Li6PAs [P4/mmm]
functional: PBE
lowest optical phonon at the zone centre (negative if imaginary): 61.60 cm⁻¹

WTiSi2 [Pmc2_1, No. 26], ε = +1.5% along [010], all other strain components zero
functional: r²SCAN
density of states within about 0.2 eV of the Fermi level: 0.665 states/eV per atom
energy relative to the unstrained cell: 4.105 meV/atom
uniaxial stress, positive in tension: 6.311 GPa

Cr2As [P4/nmm, No. 129], biaxially strained by +2% in the (001) plane
functional: PET-OMat-S (machine-learned potential)
volume: 13.9 Å³ per atom
measured: unstrained Cr2As (P4/nmm): volume 13.64 Å³/atom (diffraction)

BaAl2SnO6 [R32, No. 155]
functional: PBEsol
lattice constant a: 5.353 Å
lattice constant c: 13.38 Å
density: 6.091 g/cm³
mean distance to the nearest neighbour: 2.002 Å
shortest distance from O to its first shell of neighbours: 1.853 Å
longest distance from O to its first shell of neighbours: 2.064 Å

HfVO4 [P-421m], +1% biaxial strain in the (001) plane
functional: MACE-MPA-0 (machine-learned potential)
volume: 11.7 Å³ per atom

NaLiNb2O6 [R3], at 12 GPa
functional: RPBE
remark: doubtful
hole mass (harmonic mean over directions): 2.422 m_e

ordered Sn0.75Ge0.25O2 [P2/m, No. 10]
functional: HSE06
theoretical smallest direct gap: 3.467 eV

Zn3PBi [Pmm2], +2.4% biaxial strain in the (001) plane
functional: WC
remark: doubtful
energy relative to the unstrained cell: 2.859 meV/atom

ordered W0.75Mo0.25Ge0.5Si1.5 [C2/m, No. 12]
functional: PBE
volume: 14.1 Å³ per atom

Mg2HgZnS4 [Cm]
functional: LDA
hole mass (harmonic mean over directions): 0.764 m_e

MgCoO2 [Pmn2_1, No. 31], biaxially strained by +2% in the (010) plane
functional: rigid-ion Morse (force field)
volume: 12.2 Å³ per atom

MgCoVO4 [Pnma, No. 62]
functional: r²SCAN
largest spin moment on one atom: 2.590 μB